Crystal	Space group	System	Functional	Remark	Result	observed
RhOF	#33	-	DFT (r2SCAN)	-	bulk modulus 178 GPa	-
Pt2Mg2Ba	#139	-	DFT (r2SCAN)	-	volume 22.7 Å³/atom	-
WS2, doped with 10^20.32 cm⁻³ Nb, grown at 1050 °C with anion share 0.6 and 10^−3.5 bar of hydrogen, annealed at 600 °C	-	-	HSE06 defect energies in mass action	hydrogen from H2 or its compound with the anion, whichever gives it the lower chemical potential	log10 of the holes per cm³ 19.72; log10 of the solubility per cm³ 20.49; supersaturation -0.182 eV	-
Mg2TiO3	P63/mmc	-	DFT (r2SCAN)	-	formation energy -2.88 eV/atom	-
Si(111) terminated with 2/3 H and 1/3 SH under −2% strain	-	-	VASP (PBE)	-	grafting energy -0.125 eV per site; ionisation potential 4.66 eV; electron affinity 4.30 eV	-
Sr3SiO5	#140	-	DFT (r2SCAN)	-	magnetic moment 0.00 μB/atom	-
Yb3SiO	#62	(021) slab	r²SCAN+rVV10	-	surface energy 1.35 J/m2	-
HgIn2S4	Pmm2	-	DFT (r2SCAN)	-	volume 26.2 Å³/atom	HgIn2S4 (Fd-3m): volume = 22.57 Å³/atom (diffraction)
AlN: AlN with 1 C, 1 Sc and 3 H added, and 1 Al removed, structure c5de2c	-	-	DFT (r2SCAN)	-	energy from the start -3.96 eV	-
silicon grown at 1000 °C under a hydrogen partial pressure of 10^−3 bar with indium and tin concentrations of 10^17.5 and 10^20 cm⁻³ respectively	-	-	VASP (PBEsol with hybrid band edges)	-	log10 of the holes per cm³ 17.24; acceptor level 0.0977 eV; log10 of the solubility per cm³ 16.79; supersaturation 0.181 eV	-
Zn-doped GaSb (10^18.82 cm⁻³) grown at 400 °C with an anion share of 0.4	-	-	VASP (PBEsol with hybrid band edges)	-	log10 of the holes per cm³ 18.82; log10 of the compensating charge per cm³ 13.49; log10 of the solubility per cm³ 19.90; supersaturation -0.345 eV	-
brannerite-type ZnV2O6	C2/m	-	DFT (r2SCAN)	-	formation energy -2.33 eV/atom	-
ZrAgAu	I4mm	-	DFT (r2SCAN)	-	volume 18.8 Å³/atom	-
Be2Lu2SiO7	#113	-	DFT (r2SCAN)	-	theoretical band gap 5.62 eV	-
Hg2InTaO6	R-3	(10-14) surface	r²SCAN+rVV10	-	semilocal ionisation energy 6.45 eV; semilocal electron affinity 4.89 eV	-
SnSc2C MAX phase	-	-	DFT (r2SCAN)	-	formation energy -0.79 eV/atom	-
cation-first junction between Al3GaP2As2 and underlying Ga4PAs3 held at +0% strain	-	-	DFT (PBEsol)	-	size of the barrier's strain 0.680 %	-
LuIr4B4	I41/acd	-	DFT (r2SCAN)	-	magnetic moment 0.00 μB/atom	-
Ir3Re/Os(0001) at +0.5% strain, 25 °C, 100 Pa	-	-	VASP (RPBE)	-	lowest exchange energy with the second layer -0.39 eV; barrier of O + H 1.23 eV; barrier of OH + H 1.08 eV; log10 of the cleaning time in seconds 7.06	-
CaO2	#139	-	DFT (r2SCAN)	-	volume 12.0 Å³/atom	-
GaP doped to 10^18.1 cm⁻³ with zinc, grown at 1000 °C in 10^−2 bar of hydrogen with the anion chemical potential a fraction 0 of the way from the anion-poor to the anion-rich limit, and subsequently annealed at 500 °C	-	-	VASP (PBEsol with hybrid band edges)	in holes, at the solubility limit	log10 of the doping limit per cm³ 18.91	-
InBeF3	#57	(120) slab	r²SCAN+rVV10	perhaps lowered by a distortion	surface energy 0.25 J/m2	-
Pd13Tl3	P4/mmm	-	DFT (r2SCAN)	the magnetic order is undecided	largest atomic moment 0.11 μB; magnetisation 0.02 T; size of the spin polarisation at Fermi level 7 %; lead of parallel spins over the best other order 0.0 meV per magnetic atom	-
NiScSi	#62	-	DFT (r2SCAN)	-	volume 14.7 Å³/atom	volume = 14.81 Å³/atom (diffraction)